Calculated properties

Q: What does r2SCAN meta-GGA give for Y$_{15}$Si$_9$C [P6$_3$mc]?
A: The V/N is 23.9 Å³ per atom.

Task: estimate the r2SCAN+rVV10 result for PdTaSe$_5$ [Cmcm].
Answer: V/N 22.6 Å³ per atom

Task: estimate the r2SCAN+U result for MnFr$_2$F$_4$ [I4/mmm].
Answer: V/N 20.8 Å³ per atom

Q: What does r2SCAN meta-GGA give for CuIrMg$_3$ [Cmcm]?
A: The V/N is 16.2 Å³ per atom.

Task: estimate the r2SCAN+U result for SrAgCu2F8 [I-4].
Answer: V/N 13.4 Å³ per atom

Task: estimate the r2SCAN+rVV10 result for S$_2$I$_2$O$_{11}$ [Pna2$_1$].
Answer: V/N 14.3 Å³ per atom

Task: estimate the r2SCAN+rVV10 result for ScMnCsS$_3$ [Cmcm].
Answer: V/N 25.0 Å³ per atom

Q: What does r2SCAN meta-GGA give for Ti$_3$Bi$_6$TeO$_{18}$ [P1]?
A: The V/N is 13.1 Å³ per atom.

Task: estimate the r2SCAN+rVV10 result for C28H26N4O8 [P-1].
Answer: V/N 8.8 Å³ per atom

Task: estimate the r2SCAN meta-GGA result for MnRh4CuAl2 [P4/mmm].
Answer: V/N 13.2 Å³ per atom

Q: What does r2SCAN+rVV10 give for Y$_2$ErCs$_3$Te$_6$ [C2/m]?
A: The V/N is 38.6 Å³ per atom.

Q: What does r2SCAN+rVV10 give for TaTl$_2$RbCl$_8$ [P2/m]?
A: The V/N is 31.0 Å³ per atom.

Task: estimate the r2SCAN meta-GGA result for AuPd$_5$Te [P4/mmm].
Answer: V/N 17.2 Å³ per atom

Q: What does r2SCAN meta-GGA give for ZnCu$_8$ [I4/mmm]?
A: The V/N is 11.7 Å³ per atom.

Task: estimate the r2SCAN meta-GGA result for SrNi5Si3 [Cmcm].
Answer: V/N 14.0 Å³ per atom

Task: estimate the r2SCAN meta-GGA result for Mo$_3$Eu$_2$O$_{12}$ [Pba2].
Answer: V/N 17.4 Å³ per atom
Measurements on it find a volume of 17.17 Å³/atom (300 K, diffraction).

Q: What does r2SCAN meta-GGA give for Co$_2$TiScSb$_2$ [Pmn2$_1$]?
A: The V/N is 17.7 Å³ per atom.

Task: estimate the r2SCAN+rVV10 result for LaCa$_3$Te$_4$ [I4/mmm].
Answer: V/N 32.4 Å³ per atom

Q: What does r2SCAN+rVV10 give for AgYTeSe [P2$_1$]?
A: The V/N is 26.7 Å³ per atom.

Q: What does r2SCAN+rVV10 give for Sr8N4S [F-43m]?
A: The V/N is 27.4 Å³ per atom.

Task: estimate the r2SCAN meta-GGA result for Mo2Rh3Ir3 [Amm2].
Answer: V/N 14.2 Å³ per atom

Task: estimate the r2SCAN+rVV10 result for Tm$_2$Te$_5$O$_{13}$ [P$\bar{1}$].
Answer: V/N 14.7 Å³ per atom
In experiments on it, the volume is 15.09 Å³/atom (diffraction).

Q: What does r2SCAN meta-GGA give for PtPd$_3$Ge [C2/m]?
A: The V/N is 15.2 Å³ per atom.

Task: estimate the r2SCAN meta-GGA result for Nd2Fe17N3 [R-3m].
Answer: V/N 12.8 Å³ per atom

Q: What does r2SCAN+U give for Sr2NiV11O22 [Pm]?
A: The V/N is 10.6 Å³ per atom.

Q: What does r2SCAN meta-GGA give for PtMg$_2$Si [P6$_3$/mmc]?
A: The V/N is 16.9 Å³ per atom.
In experiments on it, the volume is 16.73 Å³/atom (diffraction).

Task: estimate the r2SCAN meta-GGA result for CuSc$_2$Y [Immm].
Answer: V/N 22.9 Å³ per atom

Task: estimate the r2SCAN+U result for MoWFe$_2$Ba$_4$O$_{12}$ [C2].
Answer: V/N 13.6 Å³ per atom

Task: estimate the r2SCAN meta-GGA result for Al$_2$Sr$_3$Ge$_3$ [Cmcm].
Answer: V/N 25.8 Å³ per atom

Task: estimate the r2SCAN meta-GGA result for Sc$_6$As$_2$Te$_3$S [C2/m].
Answer: V/N 22.4 Å³ per atom

Task: estimate the r2SCAN+rVV10 result for SnGaSr$_2$Te$_5$ [Cmc2$_1$].
Answer: V/N 32.8 Å³ per atom

Task: estimate the r2SCAN+rVV10 result for Rb$_3$As$_2$Br$_9$ [P$\bar{3}$m1].
Answer: V/N 32.2 Å³ per atom